{"formula": "Cr5F13", "sg": "P21/m, no. 11", "xc": "r²SCAN+U", "heat of formation [eV atom⁻¹]": -2.90}
{"formula": "KMn4AsS3", "sg": "Cmcm, no. 63", "xc": "r²SCAN", "average volume per atom [A^3/atom]": 25.5}
{"formula": "Li3Cu3V2O8", "sg": "C2/c, no. 15", "xc": "r²SCAN", "calculated energy gap [eV]": 1.19}
{"formula": "Hg5Cd2Se2I10", "sg": "Amm2, no. 38", "xc": "PBE", "heat of formation [eV atom⁻¹]": -0.37}
{"formula": "TiIBr2", "sg": "Cmcm, no. 63", "xc": "r²SCAN+D4", "average volume per atom [A^3/atom]": 31.0}
{"formula": "Sr2CoO3F", "sg": "P4/nmm, no. 129", "xc": "PBE", "net magnetization [μB/atom]": 0.00}
{"formula": "BiOF", "sg": "R-3m, no. 166", "xc": "r²SCAN+D4", "calculated energy gap [eV]": 3.50, "measured": "BiOF (P4/nmm): band gap 3.4 eV"}
{"formula": "Sr2MnMoO6", "sg": "I4/m, no. 87", "xc": "r²SCAN", "calculated density [g cm⁻³]": 5.52, "cohesive energy per atom [eV atom⁻¹]": 5.63, "measured": "Sr2MnMoO6 ((NH4)3FeF6 type, Fm-3m): density 5.516 g/cm³ (X-ray density)"}
{"formula": "BaTi2As2O", "sg": "P4/mmm, no. 123", "xc": "PBE", "calculated energy gap [eV]": 0.00}
{"formula": "Sr3BrClF4", "sg": "Cmmm, no. 65", "xc": "PBE", "average volume per atom [A^3/atom]": 20.0}
{"formula": "Sr2MnTaO6", "sg": "I4/m, no. 87", "xc": "PBE", "heat of formation [eV atom⁻¹]": -2.70}
{"formula": "ScNbNi2Sn2", "sg": "I-42d", "xc": "PBE", "calculated density [g cm⁻³]": 7.34, "energy above the convex hull of competing phases [meV per atom]": -107, "cohesive energy per atom [eV atom⁻¹]": 5.03}
{"formula": "NaMnO2", "sg": "I41/amd, no. 141", "xc": "r²SCAN+U", "average volume per atom [A^3/atom]": 10.6, "measured": "NaMnO2 (C2/m): volume 10.70 Å³/atom (diffraction)"}
{"formula": "scacchite (MnCl2)", "xc": "r²SCAN+U+rVV10", "average volume per atom [A^3/atom]": 22.9}
{"formula": "LuCr3Se6", "sg": "C2/m", "xc": "r²SCAN+rVV10", "average volume per atom [A^3/atom]": 22.0}
{"formula": "In(TeO3)F", "sg": "P21/c, no. 14", "xc": "r²SCAN+rVV10", "calculated density [g cm⁻³]": 6.16, "energy above the convex hull of competing phases [meV per atom]": 13, "cohesive energy per atom [eV atom⁻¹]": 4.19}
{"formula": "PmZnSbO", "sg": "P4/nmm, no. 129", "xc": "HSE06", "remark": "4f levels left out", "calculated minimum direct energy gap [eV]": 0.85}
{"formula": "KAuO2", "sg": "Pmmm, no. 47", "xc": "PBE", "net magnetization [μB/atom]": 0.00}
{"formula": "InAlTe2", "sg": "I4/mcm", "xc": "r²SCAN+rVV10", "calculated density [g cm⁻³]": 5.44, "energy above the convex hull of competing phases [meV per atom]": -10, "cohesive energy per atom [eV atom⁻¹]": 3.30}
{"formula": "MnCr2O6", "sg": "P42/mnm, no. 136", "xc": "r²SCAN", "average volume per atom [A^3/atom]": 9.3}
{"formula": "NaFeO2", "sg": "P41212", "xc": "r²SCAN", "calculated density [g cm⁻³]": 3.34, "energy above the convex hull of competing phases [meV per atom]": 10, "cohesive energy per atom [eV atom⁻¹]": 4.64, "measured": "NaFeO2 (phase not stated): density 4.05 g/cm³"}
{"formula": "K2PdF4", "sg": "C2/m, no. 12", "xc": "r²SCAN", "heat of formation [eV atom⁻¹]": -2.39}
{"formula": "Li2MnF4", "sg": "Pc, no. 7", "xc": "PBE", "calculated minimum direct energy gap [eV]": 2.96}
{"formula": "NaAs2O3Cl", "sg": "R3m, no. 160", "xc": "r²SCAN+rVV10", "heat of formation [eV atom⁻¹]": -1.49}
{"formula": "CsNa9Lu10O20", "sg": "I-4, no. 82", "xc": "HSE06", "net magnetization [μB/atom]": 0.00}
{"formula": "CrF3", "sg": "P6322, no. 182", "xc": "r²SCAN+U", "heat of formation [eV atom⁻¹]": -3.02, "measured": "CrF3 (R-3c): formation enthalpy -1159 kJ/mol (298 K)"}
{"formula": "Li2Mn3Te4", "sg": "I-42m, no. 121", "case": "transition: Néel", "xc": "r²SCAN linear response", "mean-field Néel temperature T_N from linear-response theory [K]": 793, "linear-response Curie–Weiss temperature ΘCW [K]": -1045, "spin-wave bandwidth (linear response) [meV]": 139}
{"formula": "BC6", "sg": "R-3m", "xc": "r²SCAN", "modulus of rigidity [GPa]": 393, "elastic modulus (E) [GPa]": 887}
{"formula": "Cs2KTlF6", "sg": "Fm-3m, no. 225", "xc": "r²SCAN", "average volume per atom [A^3/atom]": 20.7}
{"formula": "Mn3Co3B2", "sg": "Amm2, no. 38", "xc": "r²SCAN", "net magnetization [μB/atom]": 1.73}
{"formula": "Th3MnBi4N2", "sg": "P4/nmm, no. 129", "xc": "r²SCAN", "calculated density [g cm⁻³]": 10.33, "energy above the convex hull of competing phases [meV per atom]": 34, "cohesive energy per atom [eV atom⁻¹]": 5.02, "N(EF) [per eV per atom]": 0.23}
{"formula": "double perovskite NaLa2IrO6", "xc": "PBE", "largest local moment [Bohr magnetons]": 0.81, "net magnetization [T]": 0.17, "magnitude of the spin polarisation P at the Fermi energy [%]": 100, "energy change from FM to the most stable non-FM ordering [meV per magnetic atom]": 4}